Simulation summary

Task: estimate the GGA-PBE result for a C dopant on a N site (C$_{\mathrm{N}}$) (site 6 of 6) in Ga$_{5}$AlN$_{6}$ in P3m1 (substituted fraction x = 1/18).
Answer: lattice constant a 3.205 Å, c 15.71 Å, average of the 4 shortest interatomic distances from the doping site 1.973 Å and change in cell volume per atom 0.619 %

Q: What does GGA-PBE give for a two-dimensional crystal of thallium monofluoride?
A: The lattice constant a is 3.840 Å, the ⟨d$_{NN}$⟩ is 2.482 Å, the thickness between the outermost atoms is 3.100 Å and the mean F–neighbor distance (5 nearest neighbors) is 2.724 Å.

Task: estimate the GGA-PBE result for niobium monophosphide in I4$_{1}$md.
Answer: lattice constant a 3.342 Å, c 11.45 Å, volumetric mass density 6.439 g/cm³, ⟨d$_{NN}$⟩ 2.542 Å and minimum nearest-neighbour distance 2.542 Å
In experiments on it, a = 3.332 Å and the density is 6.5 g/cm³ (tetragonal, 298 K).

Q: What does r2SCAN meta-GGA give for C substituting for B in AlB2-type YB2 in P6/mmm (6.25% C)?
A: The lattice constant a is 3.269 Å, the c is 3.871 Å, the average of the 3 shortest interatomic distances from the doping site is 1.868 Å and the change in cell volume per atom is -1.676 %.